First-principles data

- orthorhombic CoCsS2 (No. 71), -0.75% biaxial strain in the (100) plane: PBEsol density of states within about 0.2 eV of the Fermi energy 0.691 states/eV per atom, spin polarization near the Fermi level -33.85 %, max. atomic spin moment ms 0.450 μB, ΔE vs. the undeformed cell 0.541 meV per atom, avg. in-plane stress (+ = tension) -0.351 GPa
- 2H-aluminum phosphide, -1.5% biaxial strain in the (0001) plane: PBEsol lowest optical phonon frequency at Γ (imaginary shown as negative) 96.75 cm-1, average high-frequency dielectric constant 8.426, zero-frequency electronic refractive index (directional average) 2.903, extraordinary minus ordinary refractive index 0.083; vs observed: unstrained AlP (F-43m): refractive index 2.85 (at 630 nm); unstrained AlP (cubic, F-43m): electronic permittivity 7.4
- HfTaSnTe6 (P3m1), +3% uniaxial strain along [1-100]: r2SCAN+D3(BJ) average strain perpendicular to the loading direction -0.770 %
- cubic Co2Np (No. 227): LDA atomic volume 12.4 A^3/atom; vs observed: volume 14.56 Å³/atom (diffraction)
- MgNi8 (I4/mmm), spins alternating (001) planes: r²SCAN density of states within about 0.4 eV of the Fermi energy 1.513 states/eV per atom, max. atomic spin moment ms 0.475 μB
- SrAu3Al2 (P6/mmm): HSE06 lowest optical phonon frequency at Γ (imaginary shown as negative) 46.41 cm-1
- tetragonal Al5IrCo4 (No. 123): r²SCAN atomic volume 11.8 A^3/atom
- tetragonal Co4Fe4N (No. 139), +1.2% shear strain between [110] and [001]: r²SCAN density of states within about 0.2 eV of the Fermi energy 0.479 states/eV per atom, spin polarization near the Fermi level -38.87 %, max. atomic spin moment ms 2.845 μB
- paramelaconite (Cu4O3), +1.5% uniaxial strain along [100], other dimensions held: PBEsol density of states within about 0.4 eV of the Fermi energy 0.449 states/eV per atom, spin polarization near the Fermi level 3.30 %, max. atomic spin moment ms 0.286 μB; vs observed: Cu4O3 (I41/amd): ordered moment 0.46 μB (for Cu, on Cu²⁺, the only magnetic site, by neutron diffraction, on a natural single crystal)
- monoclinic Zn8Pd3 (No. 12): HSE06 atomic volume 14.3 A^3/atom
- SiS2 (C2/c): r²SCAN electron effective mass m* 0.57 m0
- ZrB12 (Fm-3m), -1% biaxial strain in the (001) plane: OFR2 density of states within about 0.4 eV of the Fermi energy 0.100 states/eV per atom, ΔE vs. the undeformed cell 2.694 meV per atom, avg. in-plane stress (+ = tension) -5.250 GPa
- Zn2Cd2S2SeTe (C2): GAM calculated bandgap 1.05 eV
- Ti5WMn4 (P4/mmm), at 4 GPa: HSE06 calculated bandgap 0.00 eV
- trigonal Bi2Se (No. 164), +1.5% shear strain between [11-20] and [1-100]: GFN1-xTB (tight binding) ΔE vs. the undeformed cell 0.908 meV per atom, shearing stress (τ) 0.677 GPa
- tetragonal CuRh8 (No. 139): SevenNet-l3i5 (machine-learned potential) lowest optical phonon frequency at Γ (imaginary shown as negative) 110.8 cm-1
- orthorhombic Al3PtMn2 (No. 47), spins up-down-up-down: PBEsol atomic volume 13.0 A^3/atom
- Na6SnS4 (P63mc): r²SCAN electron effective mass m* 0.44 m0
- Zr6SnBi2 (P-62m): r2SCAN+SOC ΔEf -0.44 eV per atom
- KAc2OsSe6 (Fm-3m): BEEF-vdW (remark: doubtful; without LO-TO splitting) highest optical phonon frequency at Γ 293 cm-1
- GeP2O6F2 (P-3): rev-vdW-DF2 (remark: doubtful) harmonic average of the effective mass of holes over crystal directions 3.390 m0
- CaFe5 (P6/mmm): r²SCAN atomic volume 15.4 A^3/atom
- tetragonal Co4Ag (No. 87), +1.5% biaxial strain in the (001) plane: PET-OMat-S (machine-learned potential) ΔE vs. the undeformed cell 2.143 meV per atom, avg. in-plane stress (+ = tension) 1.769 GPa
- Tl2PbBr4 (C2/m): HSE06 ⟨dNN⟩ (Tl site, 7-fold coordination) 3.459 angstrom